Calculated properties

With DFT-LDA, we obtain for orthorhombic AlNb (Cmmm, #65) a theoretical band gap of 0.00 eV.
Calculations on Sc2CdGa (Fm-3m) with GGA-PBEsol yield a volume of 19.6 Å³/atom.
With HSE06 hybrid DFT, we obtain for PdCuIn2 (P-3m1) a density of states within about 0.4 eV of the Fermi level of 0.369 states/eV per atom and a highest zone-centre vibration of the computed cell of 212.7 cm⁻¹.
Calculations on tetragonal Pb2Hf (P4/nmm, #129) with OFR2 yield a volume of 25.3 Å³/atom.
With GGA-PBEsol, we obtain for tetragonal MoCr5Si2 (P-4m2, #115) a formation energy of -0.35 eV/atom.
With r2SCAN meta-GGA, we obtain for Ru3Rh2Pt (P3m1) a density of states within about 0.2 eV of the Fermi level of 1.093 states/eV per atom, a Drude plasma energy (mean over directions) of 7.458 eV, a Drude plasma energy (in the basal plane) of 8.227 eV, a Drude plasma energy (along c) of 5.611 eV, a resistivity times mean free path, ρλ (mean over directions) of 4.951 10⁻¹⁶ Ω m² and a resistivity times mean free path, ρλ (in the basal plane) of 4.013 10⁻¹⁶ Ω m².
Calculations on CrSiTe3 (R-3) with MS1 yield a net magnetic moment of 0.60 μB/atom. Experiment gives it a saturation moment per atom of 0.6 μB (layered van der Waals honeycomb, single crystal, 2 K, isothermal magnetization).
Calculations on orthorhombic Cu2GeSe3 (Imm2, #44) (biaxially strained by -1% in the (010) plane) with GGA-PBEsol yield a density of states within about 0.2 eV of the Fermi level of 0.138 states/eV per atom, an energy relative to the unstrained cell of 1.700 meV/atom and a mean in-plane stress, positive in tension of -1.306 GPa.
Calculations on Ti3Zn2Si (P4/mmm) with AM05 yield a density of states within about 0.2 eV of the Fermi level of 0.930 states/eV per atom.
Calculations on tetragonal Al2PdV (P4/mmm, #123) with r2SCAN meta-GGA yield a phonon-limited resistivity at 300 K of 14.8 μΩ cm.
With PET-MAD-S 1.6 (machine-learned potential), we obtain for trigonal Zn5CdS4Te2 (P3m1, #156) a bulk modulus of 60 GPa.
Calculations on tetragonal ordered Cu4Sn0.5Si0.5 (P4/m, #83) with r2SCAN+SOC yield a formation energy of 0.01 eV/atom.
Calculations on trigonal Sn7Ge3PbSi (P3m1, #156) (at 1.5 GPa) with GGA-PBEsol yield a density of states within about 0.4 eV of the Fermi level of 0.103 states/eV per atom.
With WC, we obtain for L12 TiCo3 (Pm-3m) (+1.5% biaxial strain in the (001) plane, other dimensions held) a density of states within about 0.2 eV of the Fermi level of 1.111 states/eV per atom, a mean Fermi velocity of 2.368 10⁵ m/s, a spin polarisation near the Fermi level of -84.91 % and a largest spin moment on one atom of 1.181 μB.
With HISS, we obtain for monoclinic AlZn3Ca2 (Cm, #8) a volume of 21.9 Å³/atom.
Calculations on orthorhombic FeS2 (at 4 GPa) with PET-OMAD-S (machine-learned potential) yield a bulk modulus of 176 GPa. Experiment gives FeS2 (marcasite, Pnnm) at ambient pressure a bulk modulus of 146.5 GPa (298 K, DAC XRD compression).
Calculations on monoclinic KGeTaO5 (C2/c, #15) with GGA-PBEsol yield a static dielectric constant of 24.4.
With GGA-PBEsol, we obtain for 4H-SiC (P63mc) (+0.8% uniaxial strain along [11-20]) an energy relative to the unstrained cell of 0.914 meV/atom and a uniaxial stress, positive in tension of 3.672 GPa.
Calculations on monoclinic AgInSe2 (P2/m, #10) with DFT-LDA (remark: doubtful: it includes the strain energy of another functional's geometry) yield a formation energy of -0.28 eV/atom. Experiment gives AgInSe2 (I-42d) a formation enthalpy of -241.8 kJ/mol.
Calculations on B19 TiPd (Pmma) (+2.4% biaxial strain in the (100) plane) with DFT-LDA yield a volume of 15.0 Å³/atom. Experiment gives unstrained TiPd (Pm-3m) a volume of 16.08 Å³/atom (diffraction).
Calculations on tetragonal double perovskite WCdSr2O6 (at 6 GPa) with r2SCAN meta-GGA (remark: without LO-TO splitting) yield a highest zone-center phonon frequency of 870 cm-1. In the lab, WCdSr2O6 (P21/c) at ambient pressure shows a highest zone-centre phonon of 824 cm⁻¹ (powder, Raman).
With GGA-PBEsol, we obtain for monoclinic NbTa3As2P2 (Cm, #8) a volume of 16.3 Å³/atom.
With r2SCAN+SOC, we obtain for monoclinic RuNiPd8V2 (C2/m, #12) a density of states within about 0.4 eV of the Fermi level of 1.048 states/eV per atom.
With r2SCAN-L, we obtain for Ir2ZnSi (P4/mmm) a formation energy of -0.40 eV/atom.